Simulation summary

With HSE06 hybrid DFT, we obtain for GdI$_{6}$K$_{3}$ [P2$_{1}$/c] a calculated least direct gap of 4.21 eV and a calculated band gap with spin-orbit coupling of 3.78 eV.

With r2SCAN meta-GGA, we obtain for La3Zn3Al2 [Cmcm] a shear modulus of 30 GPa and a Young's modulus of 75 GPa.

Calculations on As$_{2}$Ni$_{3}$Tb [C2/m] with r2SCAN meta-GGA (remark: 4f moments left out) yield a net magnetic moment of 0.0 μB/atom.

With r2SCAN meta-GGA, we obtain for a (101) slab of Ag$_{4}$As$_{2}$O$_{5}$ [Pnna] a surface energy of 0.0 J/m2.

Calculations on Ni48B15S [Cm] (no spin) with r2SCAN meta-GGA yield a volume of 9 Å³/atom.

Calculations on HfISe [P4$_{2}$/mmc] with r2SCAN+rVV10 yield a volume of 27 Å³/atom.

Calculations on B$_{8}$Pd$_{15}$Ti [Cm] with r2SCAN meta-GGA yield a volume of 13 Å³/atom.

In the lab, YBO3 (Cmcm) shows a volume of 10.89 Å³/atom (diffraction). Calculations on YBO3 [Cmcm] with r2SCAN meta-GGA yield a volume of 11 Å³/atom.